[EAM (force field)] AlPd2Pt (space group I4/mcm) (remark: doubtful): bulk modulus K = 202 GPa
[DFT-r2SCAN] SrMgO2 (space group P3121), on the lattice of BaMgO2: static dielectric constant = 15.0
[BEEF-vdW] Ag2SbAlSe4 (space group I-4): lowest zone-center optical phonon frequency (negative if imaginary) = 17.34 cm-1
[DFT-PBEsol] ZrAlSiN (space group P6_3mc), lattice parameters set to AlTiSiN values (remark: doubtful: the average over energy may be far from the value at the Fermi level itself, and can even change the other way): DOS within ~0.2 eV of EF = 0.528 states/eV per atom
[vdW-DF2] MoCo (space group P4/mmm), on the lattice of MoIr: DOS within ~0.2 eV of EF = 1.003 states/eV per atom, average Fermi velocity = 3.840 10⁵ m/s, max. atomic spin moment ms = 0.000 μ_B
[DFT-r2SCAN] iridium diselenide (IrSe2) (space group P4_2/mnm) (remark: without LO-TO splitting): top zone-centre optical mode = 282 cm-1
[DFT-r2SCAN] CdPb3Te4 (space group Pmmm), biaxially strained by -1% in the (001) plane: volume = 32.8 Å^3/atom
[HSE06+D3(BJ)] GaInSe3 (space group P2_1/m): computed direct gap Eg,dir = 1.449 eV
[DFT-PBEsol] AlPSe4 (space group I-4): C13 = 21.14 GPa, C33 = 35.52 GPa, C44 = 23.73 GPa, Poisson's ratio (Voigt–Reuss–Hill average) = 0.234, longitudinal wave speed cL in a polycrystal = 3.140 km s⁻¹, S-wave velocity of the polycrystalline material = 1.849 km s⁻¹
[HSE06+D3(BJ)] AgSeO3 (space group P-1): computed E_gap = 0.60 eV
[DFT-r2SCAN] trirutile-type nickel tantalate: volume = 11.3 Å^3/atom [experiment: volume 11.33 Å³/atom (diffraction)]
[DFT-PBEsol] SnRhTiLi (space group F-43m): bulk modulus K = 141 GPa
[B1WC] ZnBa2SeO6 (space group Fm-3m), biaxially strained by +1.2% in the (001) plane: computed E_gap = 1.19 eV
[DFT-PBEsol] L12 Pt3Fe, biaxially strained by +1.6% in the (001) plane (remark: not the ground state): DOS within ~0.2 eV of EF = 1.168 states/eV per atom, average Fermi velocity = 3.050 10⁵ m/s, spin polarization around the Fermi energy = -40.25 %, max. atomic spin moment ms = 3.285 μ_B, E_strain = 6.999 meV per atom, average of the two in-plane principal stresses (tension taken as positive) = 4.618 GPa [experiment: unstrained Pt3Fe (Cu3Au type, Pm-3m): ordered moment 3.3 μB (for Fe, atomically ordered, neutron diffraction)]
[HISS] WVO5 (space group P4/n): total magnetic moment per atom = 0.14 μB/atom
[DFT-r2SCAN] C54 Al2Ru (remark: without LO-TO splitting): top zone-centre optical mode = 476 cm-1
[DFT-PBEsol] ordered In0.6Ga0.2Al0.2P (space group R3m): C13 = 40.85 GPa, C33 = 143.8 GPa, C44 = 32.49 GPa, Poisson's ratio (Voigt–Reuss–Hill average) = 0.282, Vickers hardness predicted by an empirical model = 5.606 GPa, longitudinal wave speed cL in a polycrystal = 5.370 km s⁻¹
[DFT-HSE06] In2YCsCl6 (space group R3): hole conductivity effective mass (directional harmonic mean) = 1.589 m0, C11 = 16.62 GPa, C12 = 14.82 GPa, C13 = 8.00 GPa, C33 = 11.46 GPa, C44 = 4.00 GPa
[r2SCAN+D3(BJ)] SnTiS2Se2 (space group P1): cell parameter a = 3.592 angstrom, b-axis length = 6.407 angstrom, unit cell dimension c = 7.005 angstrom, mass density = 4.678 g/cc, mean nearest-neighbour distance = 2.512 angstrom, average distance from Ti to its 6 nearest neighbors = 2.523 angstrom
[BLYP] AgCoBa2C (space group P4/mmm): DOS within ~0.2 eV of EF = 0.627 states/eV per atom
[vdW-DF3-opt1] ScSrBaSbO6 (space group F-43m): volume = 13.5 Å^3/atom
[WC] Al3AsSb2 (space group I-4m2), -1.5% [001] uniaxial strain: computed direct gap Eg,dir = 0.900 eV
[AM05] Nb4ZnC2P (space group P-6m2): formation enthalpy = -0.67 eV atom⁻¹
[DFT-PBEsol] In3P2Sb (space group I-4m2): computed E_gap = 0.00 eV